{"compound": "Cl2OTa", "space_group": "C2/m", "method": "vdW-DF3-opt2", "energy of exfoliation [meV/Å^2]": 14.5}
{"compound": "As2Ni4Zr", "space_group": "P42/mnm", "method": "r2SCAN", "mismatch between the occupied parts of the Ni d band and the palladium d band [eV]": 0.50}
{"compound": "La12Pd2Ag5", "space_group": "Immm", "system": "no spin", "method": "r2SCAN", "heat of formation [eV per atom]": -0.26}
{"compound": "AgCl4V", "space_group": "Fdd2", "method": "r2SCAN+rVV10", "magnetic moment per atom [μB/atom]": 0.00}
{"compound": "NaO3P", "space_group": "R32", "method": "r2SCAN", "magnetic moment per atom [μB/atom]": 0.00}
{"compound": "HfGa4", "space_group": "P4/mmm", "method": "PBE", "computed bandgap [eV]": 0.00}
{"compound": "AlGa3", "space_group": "Pmn21", "method": "r2SCAN", "magnetic moment per atom [μB/atom]": 0.00}
{"compound": "Na6O7Si2", "space_group": "P1", "method": "HSE06", "computed direct band gap [eV]": 5.04}
{"compound": "RbLiSiF6", "space_group": "F-43m", "method": "r2SCAN", "mean atomic volume [Å^3/atom]": 13.3}
{"compound": "AgNa3O2", "space_group": "R-3c", "method": "r2SCAN+rVV10", "heat of formation [eV per atom]": -1.07}
{"compound": "FeNdO5Ra2", "space_group": "Ima2", "method": "r2SCAN+U", "density ρ [g/cc]": 7.94, "energy above the convex hull of competing phases [meV/atom]": 30}
{"compound": "F12Hg3Na2", "space_group": "P-1", "method": "r2SCAN", "density ρ [g/cc]": 5.71, "energy above the convex hull of competing phases [meV/atom]": 29, "E_coh [eV per atom]": 2.43}
{"compound": "Tl2CaTa2O7", "space_group": "C2/m", "method": "PBEsol, harmonic", "PBEsol frequency of the lowest zone-center optical mode (imaginary given as negative) [cm^-1]": -88, "highest Γ-point phonon frequency without LO-TO splitting (PBEsol) [cm^-1]": 784, "lowest cell-doubling zone-boundary phonon frequency from PBEsol (imaginary frequencies given as negative) [cm^-1]": -149, "PBEsol minimum phonon frequency ω_min (negative if imaginary, otherwise set to 0) [cm^-1]": -149, "maximum phonon frequency (PBEsol) [cm^-1]": 925}
{"compound": "MnS3Tl4", "space_group": "P3m1", "method": "r2SCAN", "noncollinear stabilization energy relative to the most stable collinear configuration [meV per magnetic atom]": 0.0, "stabilisation energy of non-collinear magnetic order at fixed crystal structure [meV per magnetic atom]": 0.0, "energy lowering from the most stable planar or collinear to a non-coplanar spin structure [meV per magnetic atom]": 0.0, "energy lowering from the trial's own spin structure to the most stable one found, whether collinear or non-collinear [meV per magnetic atom]": 0.0, "net magnetization per magnetic atom after relaxation of the spin directions [Bohr magnetons]": 0.00, "magnetisation with non-collinear order allowed [T]": 0.00}
{"compound": "K2SrSn4", "space_group": "P21/m", "method": "r2SCAN", "heat of formation [eV per atom]": -0.46}
{"compound": "ThMnCuGe2", "space_group": "P42/mmc", "method": "r2SCAN", "magnetic moment per atom [μB/atom]": 0.68}
{"compound": "CuO6Rh2", "space_group": "Pnnm", "system": "NM calculation", "method": "r2SCAN", "G-modulus [GPa]": 85.4, "Young modulus [GPa]": 223}
{"compound": "BeCLi2", "space_group": "Cmcm", "method": "r2SCAN", "heat of formation [eV per atom]": 0.02}
{"compound": "O8Re2V", "space_group": "P-3m1", "method": "r2SCAN+rVV10", "mean atomic volume [Å^3/atom]": 15.0}
{"compound": "α-FeNaO2", "space_group": "R-3m", "method": "r2SCANh", "largest atomic magnetic moment [Bohr magnetons]": 4.03, "saturation magnetisation μ_0M_s [T]": 1.39, "energetic preference for ferromagnetism over the lowest-lying alternative ordering [meV per magnetic atom]": 17, "expt.": "saturation moment per atom = 1.25 μB (in a saturating field, pulsed-field magnetization to 25 T); FeNaO2 (β, Pna21): ordered moment = 4.2 μB (for Fe, 290 K)"}
{"compound": "MnV2S4", "space_group": "Fdd2", "method": "r2SCAN+rVV10", "magnetic moment per atom [μB/atom]": 0.01}
{"compound": "C4FTl", "space_group": "P1", "method": "r2SCAN", "heat of formation [eV per atom]": -0.60}
{"compound": "Ba3In2P4", "space_group": "C2/c", "method": "HSE06", "heat of formation [eV per atom]": -0.95}
{"compound": "Li2SeO4·H2O", "space_group": "P21", "method": "r2SCAN+rVV10", "density ρ [g/cc]": 2.69, "energy above the convex hull of competing phases [meV/atom]": 1, "E_coh [eV per atom]": 3.92, "expt.": "density = 2.56 g/cm³ (298 K)"}